With SevenNet-l3i5 (machine-learned potential), we obtain for Pd5Au4Ag2 (P-1) an atomic volume of 17 Å³ per atom.
With r2SCAN+SOC, we obtain for MgScPtAu (F-43m) an atomic volume of 17 Å³ per atom.
With r2SCAN+D3(BJ), we obtain for PtTe2 (P63mc) an atomic volume of 26 Å³ per atom. In the lab, PtTe2 (P-3m1) shows a volume of 24.43 Å³/atom (diffraction).
With HSE12s, we obtain for YbPt3 (Pm-3m) an atomic volume of 17 Å³ per atom. Experiment gives it a volume of 16.67 Å³/atom (diffraction).
With PBEsol, we obtain for Sr5SnS6 (C2/m) an atomic volume of 26 Å³ per atom.
Calculations on hexagonal La2O3 with SevenNet-0 (machine-learned potential) yield an atomic volume of 17 Å³ per atom. Measurements on La2O3 (Ia-3) find a volume of 18.62 Å³/atom (diffraction).
Calculations on ordered Hf0.5Ti0.5TaSi (Fmm2) with PET-OMAD-S (machine-learned potential) yield an atomic volume of 17 Å³ per atom.
With MACE-MPA-0 (machine-learned potential), we obtain for Cu4In3Sn3BiSb (Pm) an atomic volume of 23 Å³ per atom.
With PBEsol, we obtain for TiV3 (P4/nmm) an atomic volume of 14 Å³ per atom.
With MACE-MPA-0 (machine-learned potential), we obtain for Au2Ag (Pnma) an atomic volume of 18 Å³ per atom.
With r2SCAN, we obtain for BaZn2Sb2 (P-3m1) an atomic volume of 29 Å³ per atom.
With HSE06, we obtain for ordered Hf0.25Zr0.75O2 (P422) an atomic volume of 11 Å³ per atom.
With PBEsol, we obtain for Pd3Rh4PtAg4 (Cm) an atomic volume of 15 Å³ per atom.
Calculations on Co2PdNiGe8 (C2) with PET-OMat-S (machine-learned potential) yield an atomic volume of 16 Å³ per atom.
Calculations on Ba2AuCu (Amm2) with PET-OMat-S (machine-learned potential) yield an atomic volume of 34 Å³ per atom.
Calculations on In3Ga3P2Sb3As (P1) with MACE-MPA-0+D3(BJ) (machine-learned potential) yield an atomic volume of 28 Å³ per atom.
Calculations on Sr3In4O9 (R32) with PBEsol yield an atomic volume of 15 Å³ per atom.
Calculations on VN (I41md) with PBEsol yield an atomic volume of 8 Å³ per atom. When VN (Fm-3m) is measured, the volume is 8.79 Å³/atom (diffraction).
Calculations on ZrFeNiPd3 (R3m) with PBEsol yield an atomic volume of 15 Å³ per atom.
With r2SCAN, we obtain for Cr2CoB2 (P4/mbm) an atomic volume of 9 Å³ per atom.
Calculations on MnCo5 (P4/mmm) with PET-OMat-S (machine-learned potential) yield an atomic volume of 11 Å³ per atom.
Calculations on ordered Al0.5Ga0.5GeS3 (P312) with rev-vdW-DF2 yield an atomic volume of 21 Å³ per atom.
Calculations on NbW3Pt2Al6 (R3m) with PBEsol yield an atomic volume of 15 Å³ per atom.
Calculations on ordered Sr0.5Ca2.5Zn2Ga (P3m1) with PBEsol yield an atomic volume of 24 Å³ per atom.